Simulation summary

| compound | symmetry | system | observed | functional | result |
|---|---|---|---|---|---|
| Zn3Hg2Se4Te | #160 | at 2 gigapascals | - | hybrid DFT (HSE06) | lattice constant a 4.175 Å; lattice constant c 51.47 Å; density 6.673 g/cm³; mean distance to the nearest neighbour 2.522 Å; shortest distance from Hg to its first shell of neighbours 2.615 Å; longest distance from Hg to its first shell of neighbours 2.629 Å |
| A15 Ta | - | - | Ta (Im-3m): shear modulus = 70 GPa, Young's modulus = 186 GPa (bulk) | DFT-PBEsol | density of states within about 0.2 eV of the Fermi level 0.992 states/eV per atom; shear modulus (Hill average) 59.79 GPa; Young's modulus (Hill average) 163.6 GPa; elastic constant C11 301.0 GPa; elastic constant C12 159.8 GPa; elastic constant C44 53.49 GPa |
| ZnS | #156 | - | ZnS (F-43m): band gap = 3.7 eV (295 K, optical transmission) | r2SCAN0 | calculated smallest direct gap 4.295 eV |
| MgP2O6 | #162 | - | - | DFT-PBEsol | elastic Debye temperature 876.9 K |
| AuPTe | #8 | - | - | DFT-PBEsol | lattice constant a 7.291 Å; lattice constant b 3.893 Å; lattice constant c 4.602 Å; density 9.039 g/cm³; mean distance to the nearest neighbour 2.485 Å; β of the conventional cell 90.17 ° |
| C18H12AgS12 | #2 | - | - | r2SCAN+D3(BJ) | calculated band gap 0.00 eV |
| Cd4GeSiO8 | #10 | using the Cd4SnSiO8 cell parameters | - | DFT-PBEsol | electron effective mass 0.14 electron masses |
| V2CSb | #194 | - | - | OFR2 | volume 13.4 Å³ per atom |